{"compound": "orthorhombic CuInAsCl", "space_group": "I212121, #24", "system": "(100) plane strained biaxially by -1%", "method": "PET-OMat-S (machine-learned potential)", "strain energy [meV per atom]": 0.680, "mean in-plane normal stress in the tension-positive convention [GPa]": -0.421}
{"compound": "SnSSe", "system": "sheet", "method": "PBE+rVV10L", "remark": "doubtful", "ionization energy [eV]": 6.34}
{"compound": "TiSe2", "system": "sheet, -3% biaxial strain in its plane", "method": "DFT (r2SCAN)", "lowest q = 0 optical phonon frequency ν_opt (minus sign if imaginary) [1/cm]": 130.4}
{"compound": "rhombohedral SrAl2ZrO6", "space_group": "R32, #155", "method": "DFT (PBEsol)", "volume [A^3/atom]": 10.2}
{"compound": "rhombohedral CdZn3S3Se", "space_group": "R3m, #160", "system": "(0001) plane strained biaxially by +1%", "method": "DFT (PBEsol)", "lowest q = 0 optical phonon frequency ν_opt (minus sign if imaginary) [1/cm]": 62.00, "mean electronic dielectric constant ε∞": 6.535, "isotropically averaged refractive index n(λ → ∞)": 2.556}
{"compound": "T′-lanthanum cuprate", "system": "under an applied pressure of 2 GPa", "method": "DFT (r2SCAN)", "remark": "doubtful", "average DOS within approximately ±0.2 eV of the Fermi level [states/eV per atom]": 0.107}
{"compound": "tetragonal PtPd3Si4", "space_group": "P4mm, #99", "method": "DFT (PBEsol)", "average DOS within approximately ±0.2 eV of the Fermi level [states/eV per atom]": 0.222}
{"compound": "rhombohedral YIn2GaO6", "space_group": "R3, #146", "method": "DFT (r2SCAN)", "E_form [eV atom⁻¹]": -2.36}
{"compound": "tetragonal RuWO5", "space_group": "P4/nmm, #129", "method": "DFT (LDA)", "magnetic moment [μ_B/atom]": 0.00}
{"compound": "Fe2RhPd", "space_group": "P4/mmm", "method": "DFT (PBE)", "remark": "not the ground state", "magnetic moment [μ_B/atom]": 1.69}
{"compound": "hexagonal ZrWC2", "space_group": "P-6m2, #187", "system": "(0001) plane strained biaxially by +1.2%", "method": "DFT (PBEsol)", "volume [A^3/atom]": 11.7}
{"compound": "monoclinic arsenic trisulfide", "space_group": "C2/m, #12", "method": "HSE06@PBE", "calculated electronic band gap [eV]": 1.34, "measured": "As2S3 (monoclinic alpha (orpiment), P21/c): band gap = 2.7 eV (optical absorption)"}
{"compound": "tetragonal Pt3Ni3Sn2", "space_group": "P-4m2, #115", "system": "-0.8% [110] uniaxial strain", "method": "PET-MAD-S 1.6 (machine-learned potential)", "volume [A^3/atom]": 14.5}
{"compound": "orthorhombic MnFe2Ni", "space_group": "Pmmm, #47", "method": "PET-OMat-S (machine-learned potential)", "volume [A^3/atom]": 11.3}
{"compound": "orthorhombic IrPt2", "space_group": "Immm, #71", "system": "(001) plane strained biaxially by +2%", "method": "revTPSS", "remark": "doubtful: the average over energy may be far from the value at the Fermi level itself, and can even change the other way", "average DOS within approximately ±0.2 eV of the Fermi level [states/eV per atom]": 1.720}
{"compound": "C15 CaAl2", "space_group": "Fd-3m", "method": "PET-OMat-S (machine-learned potential)", "volume [A^3/atom]": 21.5, "measured": "volume = 21.49 Å³/atom (diffraction)"}